First-principles data

Au5Ti (space group #189), fixed ScAu5 cell by GGA-PBEsol -> unscreened plasma energy averaged over polarisation directions 4.215 eV, Drude plasma frequency for light polarized in the basal plane 3.950 eV, free-carrier plasma energy in the c direction 4.701 eV, orientationally averaged ρλ figure of merit 11.94 10⁻¹⁶ Ω m², basal-plane ρλ 15.29 10⁻¹⁶ Ω m², ρλ figure of merit for c-axis transport 8.305 10⁻¹⁶ Ω m²
BaCa (space group Fd-3m) by GGA-PBEsol -> unscreened plasma energy averaged over polarisation directions 2.147 eV, orientationally averaged ρλ figure of merit 31.00 10⁻¹⁶ Ω m²
AlLaSi (space group #194) by GGA-PBEsol -> unscreened plasma energy averaged over polarisation directions 2.433 eV, Drude plasma frequency for light polarized in the basal plane 2.596 eV, orientationally averaged ρλ figure of merit 41.23 10⁻¹⁶ Ω m², basal-plane ρλ 36.83 10⁻¹⁶ Ω m², ρλ figure of merit for c-axis transport 54.16 10⁻¹⁶ Ω m²; vs experiment: AlLaSi (I41md): plasma energy = 1.49 eV (single crystal, 295 K, infrared reflectivity)
Be2Zn (space group #227) by GGA-PBEsol -> unscreened plasma energy averaged over polarisation directions 4.811 eV, orientationally averaged ρλ figure of merit 19.00 10⁻¹⁶ Ω m², Hill-averaged Poisson ratio 0.215, polycrystalline P-wave velocity 6.934 km s⁻¹, isotropic aggregate V_S 4.177 km s⁻¹, θ_D from the mean sound velocity 644.8 K
AlN2VZr2 (space group #44), fixed Ti2VAlN2 cell by GGA-PBEsol -> unscreened plasma energy averaged over polarisation directions 3.431 eV, orientationally averaged ρλ figure of merit 12.27 10⁻¹⁶ Ω m²
Cu3S2 (space group #155), fixed Pd3S2 cell by GGA-PBEsol -> unscreened plasma energy averaged over polarisation directions 2.630 eV, Drude plasma frequency for light polarized in the basal plane 2.839 eV, free-carrier plasma energy in the c direction 2.153 eV, orientationally averaged ρλ figure of merit 12.40 10⁻¹⁶ Ω m², basal-plane ρλ 10.54 10⁻¹⁶ Ω m², ρλ figure of merit for c-axis transport 19.13 10⁻¹⁶ Ω m²
Al4HfTa (space group #216) by GGA-PBEsol -> unscreened plasma energy averaged over polarisation directions 4.200 eV, orientationally averaged ρλ figure of merit 15.99 10⁻¹⁶ Ω m², Hill-averaged Poisson ratio 0.221, polycrystalline P-wave velocity 5.779 km s⁻¹, isotropic aggregate V_S 3.460 km s⁻¹, θ_D from the mean sound velocity 450.9 K
NbW4Zr (space group #216) by GGA-PBEsol -> unscreened plasma energy averaged over polarisation directions 4.811 eV, orientationally averaged ρλ figure of merit 12.87 10⁻¹⁶ Ω m², Hill-averaged Poisson ratio 0.329, polycrystalline P-wave velocity 5.067 km s⁻¹, isotropic aggregate V_S 2.561 km s⁻¹, θ_D from the mean sound velocity 328.4 K
CGeSi2 (space group #156), under biaxial strain of +1.6% in the (0001) plane by GGA-PBEsol (remark: doubtful) -> unscreened plasma energy averaged over polarisation directions 3.356 eV, Drude plasma frequency for light polarized in the basal plane 3.864 eV
Al3Cu2Ni (space group #65), fixed PtCu2Al3 cell by GGA-PBEsol (remark: doubtful) -> unscreened plasma energy averaged over polarisation directions 6.707 eV
Cd2Zn (space group #225), fixed ZnSn2 cell by r2SCAN+rVV10 -> unscreened plasma energy averaged over polarisation directions 7.997 eV, orientationally averaged ρλ figure of merit 9.975 10⁻¹⁶ Ω m²
BaGeSb (space group #187) by GGA-PBEsol -> unscreened plasma energy averaged over polarisation directions 4.358 eV, Drude plasma frequency for light polarized in the basal plane 4.590 eV, free-carrier plasma energy in the c direction 3.853 eV, orientationally averaged ρλ figure of merit 19.45 10⁻¹⁶ Ω m², basal-plane ρλ 17.99 10⁻¹⁶ Ω m², ρλ figure of merit for c-axis transport 23.23 10⁻¹⁶ Ω m²
AsSr4 (space group #221) by r2SCAN meta-GGA -> unscreened plasma energy averaged over polarisation directions 1.922 eV, orientationally averaged ρλ figure of merit 26.58 10⁻¹⁶ Ω m²
BaCd5 (space group #191), fixed BaAg5 cell by GGA-PBEsol -> unscreened plasma energy averaged over polarisation directions 5.048 eV, Drude plasma frequency for light polarized in the basal plane 4.707 eV, free-carrier plasma energy in the c direction 5.669 eV, orientationally averaged ρλ figure of merit 15.27 10⁻¹⁶ Ω m², basal-plane ρλ 16.79 10⁻¹⁶ Ω m², ρλ figure of merit for c-axis transport 12.92 10⁻¹⁶ Ω m²
VW4Zr (space group #216) by GGA-PBEsol -> unscreened plasma energy averaged over polarisation directions 4.470 eV, orientationally averaged ρλ figure of merit 12.60 10⁻¹⁶ Ω m², Hill-averaged Poisson ratio 0.331, polycrystalline P-wave velocity 5.013 km s⁻¹, isotropic aggregate V_S 2.518 km s⁻¹, θ_D from the mean sound velocity 325.8 K
Ca3MgN (space group #221) by SOGGA -> unscreened plasma energy averaged over polarisation directions 3.626 eV, orientationally averaged ρλ figure of merit 15.99 10⁻¹⁶ Ω m², Hill-averaged Poisson ratio 0.224, polycrystalline P-wave velocity 6.311 km s⁻¹, isotropic aggregate V_S 3.764 km s⁻¹, θ_D from the mean sound velocity 428.1 K
TiGeSi (space group C2/m), on the lattice of MoGeSi by GGA-PBEsol (remark: doubtful) -> unscreened plasma energy averaged over polarisation directions 5.623 eV
CHf2S (space group #160) by r2SCAN meta-GGA -> unscreened plasma energy averaged over polarisation directions 1.587 eV, Drude plasma frequency for light polarized in the basal plane 1.729 eV, free-carrier plasma energy in the c direction 1.257 eV, orientationally averaged ρλ figure of merit 88.52 10⁻¹⁶ Ω m², basal-plane ρλ 74.97 10⁻¹⁶ Ω m², ρλ figure of merit for c-axis transport 138.6 10⁻¹⁶ Ω m²
Au2BBaP (space group #107) by GGA-PBEsol -> unscreened plasma energy averaged over polarisation directions 2.604 eV, Drude plasma frequency for light polarized in the basal plane 3.132 eV, free-carrier plasma energy in the c direction 0.849 eV, orientationally averaged ρλ figure of merit 37.54 10⁻¹⁶ Ω m², basal-plane ρλ 27.30 10⁻¹⁶ Ω m², ρλ figure of merit for c-axis transport 150.6 10⁻¹⁶ Ω m²
MgRhSc (space group #107) by r2SCAN meta-GGA (remark: doubtful: two programs disagree under PBEsol) -> unscreened plasma energy averaged over polarisation directions 1.650 eV, Drude plasma frequency for light polarized in the basal plane 1.446 eV, basal-plane ρλ 87.29 10⁻¹⁶ Ω m²
NbVN2 (space group Pmm2), 1 + 1 superlattice by GGA-PBEsol (remark: doubtful) -> unscreened plasma energy averaged over polarisation directions 1.639 eV
Al3GeLa2 (space group #25) by r2SCAN meta-GGA -> unscreened plasma energy averaged over polarisation directions 3.180 eV, orientationally averaged ρλ figure of merit 25.19 10⁻¹⁶ Ω m²
Ga5Mg (space group #189) by GGA-PBEsol -> unscreened plasma energy averaged over polarisation directions 9.723 eV, Drude plasma frequency for light polarized in the basal plane 9.250 eV, free-carrier plasma energy in the c direction 10.60 eV, orientationally averaged ρλ figure of merit 6.954 10⁻¹⁶ Ω m², basal-plane ρλ 7.679 10⁻¹⁶ Ω m², ρλ figure of merit for c-axis transport 5.850 10⁻¹⁶ Ω m²
InMgPt2 (space group #123) by GGA-PBEsol -> unscreened plasma energy averaged over polarisation directions 7.107 eV, Drude plasma frequency for light polarized in the basal plane 7.889 eV, free-carrier plasma energy in the c direction 5.202 eV, orientationally averaged ρλ figure of merit 10.73 10⁻¹⁶ Ω m², basal-plane ρλ 8.645 10⁻¹⁶ Ω m², ρλ figure of merit for c-axis transport 20.72 10⁻¹⁶ Ω m²
CSiTi3 (space group #221) by GGA-PBEsol -> unscreened plasma energy averaged over polarisation directions 2.457 eV, orientationally averaged ρλ figure of merit 16.80 10⁻¹⁶ Ω m², Hill-averaged Poisson ratio 0.369, polycrystalline P-wave velocity 7.347 km s⁻¹, isotropic aggregate V_S 3.351 km s⁻¹, θ_D from the mean sound velocity 470.7 K
CN2Ta2V (space group #8), fixed Ta2NbCN2 cell by GGA-PBEsol (remark: doubtful) -> unscreened plasma energy averaged over polarisation directions 3.357 eV
CZnZr3 (space group #221) by GGA-PBEsol -> unscreened plasma energy averaged over polarisation directions 3.840 eV, orientationally averaged ρλ figure of merit 15.53 10⁻¹⁶ Ω m², Hill-averaged Poisson ratio 0.230, polycrystalline P-wave velocity 6.388 km s⁻¹, isotropic aggregate V_S 3.784 km s⁻¹, θ_D from the mean sound velocity 477.4 K
GeHf2 (space group #140), uniaxial strain ∥ [100]: +4.5%, transverse dimensions constant by GGA-PBEsol -> unscreened plasma energy averaged over polarisation directions 3.563 eV, orientationally averaged ρλ figure of merit 19.17 10⁻¹⁶ Ω m², strain energy per atom 28.49 meV atom⁻¹, tension-positive uniaxial stress 10.28 GPa
GaNSc3 (space group #221) by GGA-PBEsol -> unscreened plasma energy averaged over polarisation directions 3.099 eV, orientationally averaged ρλ figure of merit 19.26 10⁻¹⁶ Ω m², Hill-averaged Poisson ratio 0.190, polycrystalline P-wave velocity 7.417 km s⁻¹, isotropic aggregate V_S 4.589 km s⁻¹, θ_D from the mean sound velocity 594.3 K
AuPd3 (space group #139) by GGA-PBEsol -> unscreened plasma energy averaged over polarisation directions 5.270 eV, Drude plasma frequency for light polarized in the basal plane 5.493 eV, free-carrier plasma energy in the c direction 4.793 eV, orientationally averaged ρλ figure of merit 7.527 10⁻¹⁶ Ω m², basal-plane ρλ 7.383 10⁻¹⁶ Ω m², ρλ figure of merit for c-axis transport 7.833 10⁻¹⁶ Ω m²
SiZn5 (space group #189), fixed Cu5Si cell by r2SCAN meta-GGA -> unscreened plasma energy averaged over polarisation directions 9.908 eV, Drude plasma frequency for light polarized in the basal plane 9.527 eV, free-carrier plasma energy in the c direction 10.63 eV, orientationally averaged ρλ figure of merit 6.410 10⁻¹⁶ Ω m², basal-plane ρλ 6.787 10⁻¹⁶ Ω m², ρλ figure of merit for c-axis transport 5.770 10⁻¹⁶ Ω m²
Si3C (space group P3m1), at 15 GPa by r2SCAN meta-GGA (remark: doubtful) -> unscreened plasma energy averaged over polarisation directions 5.276 eV, Drude plasma frequency for light polarized in the basal plane 5.780 eV, free-carrier plasma energy in the c direction 4.085 eV, orientationally averaged ρλ figure of merit 13.72 10⁻¹⁶ Ω m², basal-plane ρλ 11.95 10⁻¹⁶ Ω m², ρλ figure of merit for c-axis transport 19.51 10⁻¹⁶ Ω m²